crystal & symmetry & case & functional & remark & result & measured \\
\hline
WGeSi & Cmcm & - & DFT-PBE & - & mean atomic volume 14.6 Å3/atom & - \\
WMoO4Br4 & Pm & 2D slab, 2-layer-thick film & rev-vdW-DF2 & - & ionization potential 6.95 eV & - \\
Ag11CuSn4 & Fmm2 & - & DFT (LDA) & - & D(E) averaged from about 0.4 eV below to about 0.4 eV above EF 0.274 states/eV per atom & - \\
SnSSe & Cm & Sb-on-Se substitution (Sb_Se) (site 1 of 3), 1 out of 9 & DFT-HSE06 & doubtful: the step to a band edge, which was taken from another method's bands, may not hold here & theoretical E_LUMO − E_HOMO 0.000 eV & - \\
Ni3Sn4 & C2/m & - & SevenNet-l3i5 (machine-learned potential) & - & mean atomic volume 18.2 Å3/atom & volume = 17.86 Å³/atom (diffraction) \\
TiCoNiAl & P4mm & (110) surface, 8.4 Å film & DFT-PBE & - & γ_surf 1.55 J/m2 & - \\
Ga3SeS2 & C2/m & 2D slab, layer count 1 & PBE+D3(BJ) & - & ionization potential 6.04 eV & - \\
PtPb & P63/mmc & (11-20) face, film 4.3 angstroms in thickness & DFT-PBEsol & - & ⟨dNN⟩ 2.754 angstrom; height difference between the highest and lowest nuclei in the film 3.070 angstrom; shortest interatomic distance 2.736 angstrom & - \\
Nb2CN & Imm2 & (100) face, film 6.0 angstroms in thickness & DFT-r2SCAN & - & D(E) averaged from about 0.2 eV below to about 0.2 eV above EF 0.605 states/eV per atom & - \\
antifluorite Be2B & Fm-3m & (110) surface, 9.7 Å film & PBEsol+D3(BJ) & doubtful: it includes the strain energy of another functional's geometry & γ_surf 2.79 J/m2 & - \\
SnGe2Te3 & Cm & (010) face, film 4.2 angstroms in thickness & DFT-PBEsol & - & γ_surf 0.27 J/m2 & - \\
SnSiO4 & Pmmm & - & HSE06@PBE & - & theoretical band gap 3.73 eV & - \\
CaAl2C2 & P2/m & - & r2SCAN+D3(BJ) & doubtful: it includes the strain energy of another functional's geometry & formation energy 0.05 eV atom⁻¹ & - \\
K4PtNi & R-3m & - & DFT-PBEsol & - & lattice constant a 5.288 angstrom; unit cell dimension c 26.12 angstrom; mass per unit volume 3.230 g/cm³; ⟨dNN⟩ 3.214 angstrom; shortest interatomic distance 3.193 angstrom & - \\
β-tin-type indium antimonide & I-4m2 & - & DFT-PBEsol & - & mean atomic volume 26.7 Å3/atom & InSb (F-43m): volume = 33.85 Å³/atom (diffraction) \\
orthorhombic tin monoselenide & Pnma & 2D slab, 3-layer-thick film & DFT-r2SCAN & - & theoretical band gap 1.02 eV & SnSe (alpha phase monolayer, staggered black-phosphorus type, Pnma): band gap = 2.12 eV (monolayer, film, 4.2 K, scanning tunneling spectroscopy) \\
RuCuAl4 & I422 & (100) face, film 11.9 angstroms in thickness & rev-vdW-DF2 & - & work function φ 4.30 eV & - \\
AuCuSb2 & P-3m1 & (10-10) face, film 7.4 angstroms in thickness & PET-OMat-S (machine-learned potential) & - & γ_surf 0.31 J/m2 & - \\
ScIn2AlO6 & R3 & neutral In vacancy (site 1 of 2), 40-atom cell & optB88-vdW & - & theoretical largest energy gap near the Fermi level 2.297 eV; theoretical E_LUMO − E_HOMO 0.000 eV & - \\
LiCa2Ag3 & P-3m1 & - & PET-OMat-S (machine-learned potential) & - & frequency of the highest optical mode at Γ in the computed cell 215.8 cm⁻¹ & - \\
SnSi2Ge3 & P3m1 & neutral Si-on-Sn antisite defect (Si_Sn) (site 1 of 2), 36-atom supercell, referenced to the pure elements & DFT-PBEsol & doubtful: it includes the strain energy of another functional's geometry & ΔEf -0.09 eV & - \\
B2 CoFe & Pm-3m & - & PET-OMat-S (machine-learned potential) & - & formation energy -0.06 eV atom⁻¹ & - \\
manganese phosphorus triselenide (MnPSe3) & R-3 & 2D slab, layer count 1 & DFT (LDA) & not the ground state & D(E) averaged from about 0.2 eV below to about 0.2 eV above EF 0.398 states/eV per atom; near-EF spin polarization 41.61 %; maximum local spin moment 4.245 μ_B & - \\
TiSi2 & - & (010) film, about 10 Å thick, with Ge for the outermost Si & DFT-PBE & - & ⟨dNN⟩ 2.534 angstrom; separation of the outermost nuclei along the surface normal 9.693 angstrom; substituent–host nearest-neighbor distance in the film 2.571 angstrom & - \\
CoNiGeSi & P21/m & (010) face, film 4.9 angstroms in thickness & DFT-PBE & - & D(E) averaged from about 0.2 eV below to about 0.2 eV above EF 0.656 states/eV per atom & - \\
Hf2TiSe3Te3 & Cm & 2D slab, 2-layer-thick film & PBE+D3(BJ) & - & work function φ 4.90 eV & - \\
InGaPSb & P3m1 & (11-20) surface, 8.4 Å film & DFT-r2SCAN & - & CBM depth below vacuum 3.86 eV & - \\
zirconium titanate (ZrTiO4) & P21 & (001) face, film 5.1 angstroms in thickness & RPBE & doubtful: it includes the strain energy of another functional's geometry & γ_surf 1.96 J/m2 & - \\
Sr2RuNbO6 & I4/m & neutral O vacancy (V_O) (6-fold site), 30-atom supercell & DFT-r2SCAN & - & D(E) averaged from about 0.4 eV below to about 0.4 eV above EF 0.257 states/eV per atom; near-EF spin polarization -90.01 %; total magnetic moment per cell 3 μ_B; maximum local spin moment 0.949 μ_B & - \\
SnGe & R-3m & (0001) face, d_slab = 21.5 Å, hydrogen termination & DFT-PBE & - & E_surf with the bulk solid and H2 molecules as reference states 0.424 J/m2 & - \\
hafnium titanate (HfTiO4) & I-4m2 & (100) face, film 7.7 angstroms in thickness & HSEsol & - & CBM depth below vacuum 3.24 eV & - \\
Ni2MnAl & P4/mmm & - & WC & - & D(E) averaged from about 0.4 eV below to about 0.4 eV above EF 0.585 states/eV per atom; near-EF spin polarization -35.38 %; maximum local spin moment 3.198 μ_B & - \\